{"compound": "Ta2Zr2VN5", "space_group": "P-6m2", "system": "cell parameters taken from Ta2Nb2VN5", "method": "HSE06", "theoretical band gap [eV]": 0.00}
{"compound": "LiCrSe2", "space_group": "R3m", "method": "mTASK", "mean electron effective mass [electron masses]": 0.73}
{"compound": "ordered Sc0.5In0.25Al0.25N", "space_group": "P2/m", "method": "PBEsol", "static dielectric constant": 50.4}
{"compound": "Ag5AlF8", "space_group": "C2/m", "method": "M06-SX", "theoretical smallest direct gap [eV]": 2.745}
{"compound": "Ga4Sn2TeS", "space_group": "I-4", "method": "r2SCAN", "remark": "doubtful: the gap is so narrow that the bands may be inverted", "hole mass (harmonic mean over directions) [m_e]": 0.064}
{"compound": "Ga2PN", "space_group": "P4/mmm", "system": "(001) biaxial strain, ε = +2.4%", "method": "HSE06", "volume [Å³ per atom]": 13.7}
{"compound": "AgNiTe2", "space_group": "R-3m", "method": "r2SCAN", "density of states within about 0.2 eV of the Fermi level [states/eV per atom]": 0.591, "mean Fermi velocity [10⁵ m/s]": 5.561, "Drude plasma energy (mean over directions) [eV]": 5.401, "Drude plasma energy (in the basal plane) [eV]": 5.791, "Drude plasma energy (along c) [eV]": 4.520, "resistivity times mean free path, ρλ (mean over directions) [10⁻¹⁶ Ω m²]": 11.16}
{"compound": "Zr4Ta4ZnAu3", "space_group": "I4mm", "method": "SOGGA", "formation energy [eV per atom]": -0.28}
{"compound": "ordered In0.8Ga0.2P0.8Sb0.2", "space_group": "Imm2", "method": "PET-MAD-S 1.6 (machine-learned potential)", "elastic Debye temperature [K]": 273.7}
{"compound": "Lu2O3", "space_group": "Pbcn", "method": "PBEsol", "remark": "without LO-TO splitting", "highest zone-center phonon frequency [cm⁻¹]": 586, "lab value": "Lu2O3 (Ia-3): highest zone-centre phonon 612 cm⁻¹ (Raman)"}
{"compound": "BaAg2Si2", "space_group": "I4/mmm", "method": "r2SCAN", "volume [Å³ per atom]": 21.8}
{"compound": "BaCd2F6", "space_group": "Immm", "method": "optB88-vdW", "mean electron effective mass [electron masses]": 0.45}
{"compound": "CdSn3Se4", "space_group": "Pm-3m", "method": "r2SCAN", "longitudinal speed of sound in a polycrystal [km/s]": 3.899, "transverse speed of sound in a polycrystal [km/s]": 2.154, "elastic Debye temperature [K]": 240.7}
{"compound": "NbZr2C", "space_group": "Cmcm", "system": "(010) biaxial strain, ε = +1%", "method": "r2SCAN", "remark": "without LO-TO splitting", "highest zone-center phonon frequency [cm⁻¹]": 481}
{"compound": "HfNbRuZn", "space_group": "I4/mmm", "system": "+3.38% shear deformation between [001] and [110]", "method": "r2SCAN", "lowest optical phonon at the zone centre (negative if imaginary) [cm⁻¹]": 97.57}
{"compound": "Sc4Au3In", "space_group": "R-3m", "system": "at a pressure of 4.5 GPa", "method": "r²SCAN+SOC", "theoretical band gap [eV]": 0.00}
{"compound": "WTi3C4", "space_group": "Amm2", "method": "HSE06", "remark": "without LO-TO splitting", "highest zone-center phonon frequency [cm⁻¹]": 784}
{"compound": "L21 TaNi2Al", "system": "(001) biaxial strain, ε = +1%", "method": "PBEsol", "volume [Å³ per atom]": 13.0}
{"compound": "MgIr2Ga", "space_group": "P4/mmm", "method": "PBEsol", "density of states within about 0.2 eV of the Fermi level [states/eV per atom]": 0.288, "shear modulus (Hill average) [GPa]": 105.5, "Young's modulus (Hill average) [GPa]": 270.5, "elastic constant C11 [GPa]": 357.1, "elastic constant C12 [GPa]": 113.0, "elastic constant C13 [GPa]": 151.2}
{"compound": "ordered WSe1.25Te0.75", "space_group": "P3m1", "system": "+2% uniaxial deformation along [1-100]", "method": "GAM", "theoretical band gap [eV]": 0.32}
{"compound": "ordered Mg1.5Zn0.5CuO3", "space_group": "Pm", "method": "r²SCAN+rVV10", "net magnetic moment [μB per atom]": 0.04}
{"compound": "Nb5Fe", "space_group": "P4/mmm", "method": "LDA", "net magnetic moment [μB per atom]": 0.04}
{"compound": "HfCu2Al", "space_group": "Fm-3m", "system": "cell parameters taken from TiCu2Al", "method": "r2SCAN", "resistivity at 300 K [μΩ cm]": 10.9}
{"compound": "CoPt3Al4", "space_group": "R3", "system": "at a pressure of 3 GPa", "method": "r2SCAN", "lattice constant a [Å]": 6.785, "lattice constant c [Å]": 8.256, "density [g/cm³]": 11.38, "mean distance to the nearest neighbour [Å]": 2.479, "shortest distance from Pt to its first shell of neighbours [Å]": 2.493, "longest distance from Pt to its first shell of neighbours [Å]": 2.978}